DFT results

Q: What does r2SCAN meta-GGA give for Hf6C2O (P-31m, No. 162)?
A: The density is 12.95 g/cm^3, the average nearest-neighbor distance is 2.266 Å, the a is 5.633 Å, the c-axis lattice parameter is 5.183 Å and the average bond length from C to its 6 closest atoms is 2.261 Å.

Q: What does r2SCAN meta-GGA give for hafnium germanate (I41/a, No. 88) (-1.2% equibiaxial strain in (001))?
A: The a is 4.796 Å, the c-axis lattice parameter is 10.63 Å, the density is 8.559 g/cm^3, the average nearest-neighbor distance is 1.820 Å, the shortest Hf–X distance (X in the first shell) is 2.108 Å and the d_max from Hf to its first coordination shell is 2.265 Å.
When unstrained HfGeO4 (I41/a) is measured, a = 4.862, c = 10.497 Å.

Q: What does DFT-LDA give for manganese aluminum (Pm-3m, No. 221) (-1.6% equibiaxial strain in (110))?
A: The softest optical mode frequency at q = 0 (negative if unstable) is 346.9 cm^-1.

Task: estimate the DFT (PBEsol) result for MoCu6Al (P4/mmm, No. 123) (remark: without LO-TO splitting).
Answer: ω_max(Γ) 341 cm^-1

Task: estimate the r2SCAN meta-GGA result for delta′-dititanium nitride (I41/amd, No. 141).
Answer: a 4.129 Å, c-axis lattice parameter 8.853 Å, density 4.830 g/cm^3, average nearest-neighbor distance 2.047 Å, shortest N–X distance (X in the first shell) 2.047 Å and d_max from N to its first coordination shell 2.071 Å
When it is measured, a = 4.198, c = 8.591 Å (delta', ThSi2 type, 298 K, composition about 38 at.% N). When Ti2N (P42/mnm) is measured, the density is 4.91 g/cm³ (X-ray density).

Q: What does optB86b-vdW give for MnNiSi4 (P4/mmm, No. 123) (remark: without LO-TO splitting)?
A: The ω_max(Γ) is 494 cm^-1.

Q: What does DFT (PBEsol) give for Mg4ZnO5 (Immm)?
A: The mean atomic volume is 9.4 Å³ per atom.

Q: What does r2SCAN meta-GGA give for AlGaSSe2 (Cc)?
A: The direction-averaged optical dielectric constant is 4.724 and the directionally averaged long-wavelength refractive index is 2.174.